At the r2SCAN level, Ba2C2I (space group C2/c) shows a cell volume per atom of 31 A^3/atom.
According to LDA, Na3Ba3P2Bi (space group P-62m) (under 3 GPa) has a cell volume per atom of 27 A^3/atom.
At the r2SCAN level, Co3Ni3Pt2 (space group R3m) shows a cell volume per atom of 12 A^3/atom.
At the PET-OMAD-S (machine-learned potential) level, Al4N2AsSb (space group Pmm2) (remark: doubtful: it relaxed to a cell whose proportions differ from the given one's by over 8%) shows a cell volume per atom of 17 A^3/atom.
According to PET-MAD-S 1.6 (machine-learned potential), Sc5GaN6 (space group C2/m) ((001) biaxial strain, ε = +2%) has a cell volume per atom of 11 A^3/atom.
According to BEEF-vdW, Zr3TiS8 (space group Cmmm) has a cell volume per atom of 23 A^3/atom.
At the r2SCAN level, Pb6CdSTe6 (space group R3m) ((0001) biaxial strain, ε = -1%) shows a cell volume per atom of 32 A^3/atom.
According to PBEsol, Zn2HgSSe2 (space group Cmc21) has a cell volume per atom of 23 A^3/atom.
At the MS1 level, zinc-blende MgS shows a cell volume per atom of 23 A^3/atom. As measured, MgS (Fm-3m) has a volume of 17.61 Å³/atom (diffraction).
According to MACE-MPA-0 (machine-learned potential), BaAl4Se7 (space group C2/c) has a cell volume per atom of 30 A^3/atom. When BaAl4Se7 (Pc) is measured, the volume is 25.32 Å³/atom (93 K, diffraction).
At the LAK level, TiV2Mn (space group Fm-3m) (remark: doubtful: a missing or small moment may come from starting with too little spin, or none) shows a cell volume per atom of 14 A^3/atom.
According to MS0, CSi5 (space group C222) ((010) biaxial strain, ε = +3%) has a cell volume per atom of 17 A^3/atom.
At the MACE-MPA-0 (machine-learned potential) level, Mo4NiGaS8 (space group F-43m) shows a cell volume per atom of 17 A^3/atom.
According to PBEsol, In6AlP3As4 (space group R3m) (under 1 GPa) has a cell volume per atom of 21 A^3/atom.
According to r2SCAN+SOC, CuSiP2 (space group I-42d) has a cell volume per atom of 18 A^3/atom.
According to MACE-MPA-0 (machine-learned potential), Nb2Mo2CN3 (space group P3m1) (ε_[0001] = +1.2%, uniaxial) has a cell volume per atom of 11 A^3/atom.
According to PBEsol, rosiaite-type PbSb2O6 (ε_[1-100] = -0.75%, uniaxial) has a cell volume per atom of 15 A^3/atom. When unstrained PbSb2O6 (P-31m) is measured, the volume is 14.49 Å³/atom (diffraction).
According to PET-OMat-S (machine-learned potential), InSe (space group I4/mmm) ((001) biaxial strain, ε = -0.5%) has a cell volume per atom of 25 A^3/atom.
According to r2SCAN, FrAg2CuTe2 (space group C2/m) (remark: doubtful: it relaxed to a cell whose proportions differ from the given one's by over 8%) has a cell volume per atom of 39 A^3/atom.
According to LDA, NaCdSi (space group P4/nmm) has a cell volume per atom of 22 A^3/atom.
At the PBEsol level, InGa2 (space group I4/mmm) shows a cell volume per atom of 20 A^3/atom.
At the r2SCAN level, Zr2V2B3 (space group C2/m) shows a cell volume per atom of 14 A^3/atom.
At the WC level, FeCoIn (space group I4mm) shows a cell volume per atom of 14 A^3/atom.
According to CHGNet 0.3.0 (machine-learned potential), Lu2IrCo (space group P4/mmm) (at 5 GPa) has a cell volume per atom of 17 A^3/atom.